Calculated properties

1. Ti5CuNi2 (space group Imm2, no. 44), in the Ni2CuAl5 lattice: HSE density of states within about 0.2 eV of the Fermi energy 0.597 states/eV per atom
2. hcp Co (space group P63/mmc): WC density of states within about 0.2 eV of the Fermi energy 0.847 states/eV per atom, Fermi velocity averaged over the Fermi surface 3.696 10⁵ m/s, spin polarization around the Fermi energy -59.70 %, largest local magnetic moment (spin contribution) 1.628 μ_B; vs expt.: ordered moment = 1.71 μB (powder, for Co)
3. InWTiC (space group P63mc, no. 186): r²SCAN+rVV10 density of states within about 0.2 eV of the Fermi energy 0.384 states/eV per atom
4. AlCoRuW (space group Pmmm, no. 47): BEEF-vdW density of states within about 0.2 eV of the Fermi energy 0.462 states/eV per atom, Fermi velocity averaged over the Fermi surface 4.275 10⁵ m/s, spin polarization around the Fermi energy 42.21 %, largest local magnetic moment (spin contribution) 1.261 μ_B, magneto-crystalline anisotropy energy per atom (positive values indicate an easy axis) 0.360 meV per atom, magnetocrystalline anisotropy energy density (positive for an easy axis) 4.315 MJ/m³
5. Ta2TiS2Se4 (space group P3m1, no. 156): r²SCAN+rVV10 density of states within about 0.2 eV of the Fermi energy 0.699 states/eV per atom
6. D019 SnNi3: BLYP density of states within about 0.2 eV of the Fermi energy 0.588 states/eV per atom
7. Al6CuIr3 (space group P3m1, no. 156), ε_biax = +2% in the (0001) plane, all other strains zero: r²SCAN density of states within about 0.2 eV of the Fermi energy 0.410 states/eV per atom, direction-averaged in-plane stress σ_ip (positive for tension) 6.818 GPa
8. Fe2CoPdNi4 (space group P4/mmm): HSE03 density of states within about 0.2 eV of the Fermi energy 0.309 states/eV per atom, spin polarization around the Fermi energy -45.72 %, largest local magnetic moment (spin contribution) 3.545 μ_B
9. D022 niobium trialuminide, +2.25% [100]/[001] shear strain: HISS density of states within about 0.2 eV of the Fermi energy 0.113 states/eV per atom, ΔE vs. the undeformed cell 3.049 meV per atom, shear stress component 2.785 GPa
10. BiAg3Se4 (space group I-42m, no. 121), biaxially strained by -1.2% in the (001) plane: GGA-PBEsol density of states within about 0.2 eV of the Fermi energy 0.571 states/eV per atom, ΔE vs. the undeformed cell 0.722 meV per atom, direction-averaged in-plane stress σ_ip (positive for tension) -0.333 GPa
11. Hf2TaSe6 (space group C2/m): TASK density of states within about 0.2 eV of the Fermi energy 0.280 states/eV per atom
12. Au3AsSe4 (space group P-43m, no. 215): r²SCAN density of states within about 0.2 eV of the Fermi energy 0.531 states/eV per atom